Simulation summary

Hf2SnSiO8 (I-4m2, No. 119); DFT-PBE (remark: doubtful: it includes the strain energy of another functional's geometry); E_f: -2.67 eV per atom
Al2TeSe (P3m1, No. 156), iodine at the tellurium position (site 1 of 2), 1 out of 8; DFT (LDA) (remark: doubtful: the moment doesn't fit the electron count, so bands are partly filled on this k-mesh); net μ_spin per cell: 0.778 μB; maximum local spin moment: 0.035 μB
layered hexagonal aluminum nitride (P63/mmc, No. 194), neutral nitrogen self-interstitial, 48-atom simulation cell; DFT-PBE; net μ_spin per cell: 1 μB; maximum local spin moment: 0.173 μB
InGaS3 (R3c), (11-20) surface, 6.4 Å film; HSE06@PBE; electron affinity (EA): 4.82 eV
TiPtSi2 (Pmn21, No. 31); PET-MAD-S 1.6 (machine-learned potential); Voigt–Reuss–Hill shear modulus: 54.27 GPa; Hill-averaged Young's modulus: 145.0 GPa
Al2GeSiO7(010) surface (Cm, No. 8), 11.8 Å thick film; MACE-MPA-0 (machine-learned potential); surface energy σ: 1.66 J/m^2
Au2Mg (I4/mmm, No. 139), zinc at the magnesium position, 20% Zn-doped; DFT-r2SCAN; unit-cell edge length a: 3.423 angstrom; avg. dopant–NN distance (10 neighbors): 2.819 angstrom; ΔV/V (per-atom volumes): -1.194 %
Ba4BiSb(100) surface (I4mm, No. 107), 8.0 Å thick film; DFT-PBE; density of electronic states g(E) within roughly 0.2 eV on either side of the Fermi level: 0.806 states/eV per atom
wurtzite cadmium telluride, neutral cadmium vacancy, 36-atom simulation cell; HSE03; theoretical maximum bandgap in the neighbourhood of the Fermi energy: 1.276 eV; theoretical energy of the lowest unoccupied state relative to the highest occupied state: 0.000 eV; net μ_spin per cell: 2 μB; maximum local spin moment: 0.161 μB [observed: CdTe (P63mc): band gap 1.47 eV (film, UV-Vis absorption)]
B2 AuZn, neutral zinc vacancy, 32-atom simulation cell; DFT-r2SCAN; density of electronic states g(E) within roughly 0.4 eV on either side of the Fermi level: 0.240 states/eV per atom
Th2CeO6 (Immm), (001) surface, 17.5 Å film; DFT-PBEsol; surface energy σ: 1.32 J/m^2
BiSb3Se3Te3 (Cm, No. 8), 2D form, 1-layer; DFT-r2SCAN (remark: doubtful: it includes the strain energy of another functional's geometry); E_f: -0.20 eV per atom
Hf3SSe4Te (P3m1), Sb substituting for Te, 1 in 4; PBE+D3(BJ); unit-cell edge length a: 3.700 angstrom; lattice constant c: 18.50 angstrom; avg. dopant–NN distance (3 neighbors): 2.954 angstrom; ΔV/V (per-atom volumes): -0.483 %
NaCuAs(11-20) surface (P63/mmc, No. 194), 8.1 Å thick film; DFT-PBE; density of electronic states g(E) within roughly 0.2 eV on either side of the Fermi level: 1.008 states/eV per atom
InCu3O2(0001) surface (R-3m, No. 166), 6.5 Å thick film; DFT (LDA) (remark: doubtful: it includes the strain energy of another functional's geometry); surface energy σ: 0.25 J/m^2
Ge4CoSi11 (Cm, No. 8), intermediate defect pair; DFT-PBEsol; minimum distance between the two cobalt atoms: 3.978 angstrom
TaB, (110) film, about 11 Å thick, with Hf for the outermost Ta; DFT-PBE; nearest-neighbor distance averaged over all atoms: 2.283 angstrom; separation of the outermost nuclei along the surface normal: 9.837 angstrom; nearest-neighbour separation between a substitutional atom and the host film: 2.272 angstrom
GeCrTe3 (R-3); LDA+U; maximum local spin moment: 3.405 μB [observed: ordered moment 3 μB (layered van der Waals crystal, ferromagnetic, single crystal, for Cr, 10 K, magnetization)]
RhCu2(001) surface (I4/mmm, No. 139), 5.5 Å thick film; PET-MAD-S 1.6 (machine-learned potential); surface energy σ: 1.82 J/m^2
WTi3Si2Ge2 (Pm, No. 6), zinc at the silicon position (next to 6 Si, 5 Ti and 1 W), 1 out of 8; rev-vdW-DF2; density of electronic states g(E) within roughly 0.4 eV on either side of the Fermi level: 0.666 states/eV per atom
InScZnO4 (R3m, No. 160), neutral interstitial fluorine, 28-atom simulation cell; DFT-HSE06 (remark: doubtful); net μ_spin per cell: 0.001 μB; maximum local spin moment: 0.059 μB
FeCo2Se4(001) surface (C2/m, No. 12), 5.4 Å thick film; DFT-PBE; work function: 5.06 eV
LaRhSb (P-62m, No. 189); DFT-PBE; E_f: -0.93 eV per atom
HfZrSe2Te2 (P2/m, No. 10), neutral zirconium vacancy, 24-atom simulation cell; PBE+D3(BJ); mean outward NN displacement Δr around the defect: -0.152 angstrom; largest displacement magnitude among host-lattice atoms: 0.368 angstrom
iron phosphorus trisulfide, neutral phosphorus on the iron site in a sheet, 30-atom simulation cell; AM05; net μ_spin per cell: 1 μB; maximum local spin moment: 0.080 μB
Ga8TeSe3S4, sheet; DFT-PBE; hole effective mass (harmonic mean over directions): 0.281 m0
TiSn2SiO8 (P3m1, No. 156); MS2; theoretical E_gap: 3.48 eV
B2 CoAl (Pm-3m), (110) surface, 10.1 Å film; DFT-PBE; work function: 4.86 eV
Cu2As (P4/nmm), (001) surface, 17.8 Å film; PBE+D3(BJ); work function: 4.60 eV
LiScTe4 (P21/c, No. 14); PET-OMAD-S (machine-learned potential); lowest zone-center optical phonon frequency (negative if imaginary): 23.04 1/cm
MnCoAl2, (110) film, about 8 Å thick, with In for the outermost Al; DFT-PBEsol; density of electronic states g(E) within roughly 0.2 eV on either side of the Fermi level: 0.813 states/eV per atom; spin polarisation in the vicinity of the Fermi level: -25.45 %; maximum local spin moment: 2.570 μB
LiH (Fm-3m), (001) surface, 10.1 Å film; PBE0@PBE; theoretical minimum direct energy gap: 4.440 eV